First-principles data

PbGe3 (space group I-42d, No. 122); PET-OMAD-S (machine-learned potential); formation energy from the elements 0.2 eV per atom
SbAs3O2S4 (space group Cm); r²SCAN+D3(BJ); mean clamped-ion dielectric constant 9.072; directionally averaged long-wavelength refractive index 3.012
GaYCaSi (space group Amm2, No. 38); r2SCAN; calculated Eg 0.0 eV
Ti2Zr3HfN6 (space group P-3m1, No. 164); HSE06; formation energy from the elements -1.8 eV per atom
MgPd2Au (space group C2/m); SG4; mean atomic volume 15 Å^3/atom
Ga2AlAs3 (space group Cmc21); r2SCAN; minimum optical phonon frequency ω_min at the Γ point (imaginary modes negative) 65.04 cm-1; directionally averaged lattice thermal conductivity κL at room temperature 32.81 W/(m·K); lattice thermal conductivity (κxx + κyy + κzz)/3 at room temperature with one isotope per element 33.32 W/(m·K)
pseudocubic Si3P4 (space group P-43m, No. 215); LDA; electron effective mass 0.37 m_0
Ag3NO3Se (space group R3c, No. 161); PBEsol; formation energy from the elements 0.0 eV per atom
ZnCdSSe (space group P-6m2, No. 187); r2SCAN; mean atomic volume 20 Å^3/atom
wolframite InTaO4 (space group P2/c), +6.75% shear strain between [100] and [010]; MS0; calculated Eg 4.1 eV
CdMgSi2P4 (space group I-4, No. 82); r2SCAN; polycrystalline longitudinal elastic wave velocity vl 6.601 km s⁻¹; polycrystalline shear wave velocity 3.608 km s⁻¹; θD from elastic constants 434.2 K
AlMo4TiC2 (space group P-6m2, No. 187); WC; mean density of states in a window of roughly ±0.2 eV centred on EF 0.634 states/eV per atom
Ga4As3Sb (space group Amm2, No. 38); PBEsol; formation energy from the elements -0.2 eV per atom
FeB2 (space group Pmmn, No. 59); PBEsol; mean density of states in a window of roughly ±0.2 eV centred on EF 0.292 states/eV per atom
Ag3CuSi2Se6 (space group P1, No. 1), at a pressure of 1.5 GPa; HSE06 (remark: without LO-TO splitting); ω_max(Γ) 473 cm-1
PtSrGe3 (space group I4mm, No. 107), at a pressure of 5 GPa; HSE06 (remark: without LO-TO splitting); ω_max(Γ) 246 cm-1
ZnHg2Cd2Te5 (space group Cm, No. 8); HSE06; calculated Eg 0.9 eV
Zn6Pt3CuMg2 (space group Imm2, No. 44); LDA; mean density of states in a window of roughly ±0.4 eV centred on EF 0.322 states/eV per atom
ZnGeN2 (space group R-3m); HSE06; mean atomic volume 9 Å^3/atom; vs expt.: ZnGeN2 (Pna21): volume = 11.40 Å³/atom (diffraction)
ZnSb2S (space group R3m, No. 160); r²SCAN+D3(BJ); directional harmonic mean hole mass ⟨1/mh*⟩⁻¹ 0.253 m_0
Al2Au2VNb (space group C2/m, No. 12); r2SCAN; mean density of states in a window of roughly ±0.4 eV centred on EF 0.580 states/eV per atom; spin polarization near the Fermi level 5.18 %; maximum phonon frequency at Γ (simulation cell) 326.0 cm-1; maximum local spin moment 2.272 μ_B; excess enthalpy over a mechanical mixture of P63/mmc NbAuAl and P63/mmc VAuAl -9.149 meV atom⁻¹
Sr4GeTeI2 (space group P2/m, No. 10), under uniaxial strain of -3% in the [100] direction; rev-vdW-DF2; strain energy 4.131 meV atom⁻¹; uniaxial stress (tension positive) -1.129 GPa
TeSe2 (space group C2, No. 5); HSE06+D3(BJ); mean atomic volume 27 Å^3/atom
Sr2Cu3Al (space group Cm); PBEsol; formation energy from the elements 0.0 eV per atom